- MoTe2O7 (P21/c): r2SCAN volume 15 Å³ per atom; vs lab value: volume = 14.51 Å³/atom (diffraction)
- BaHgIn2P2 (R-3m): r2SCAN volume 30 Å³ per atom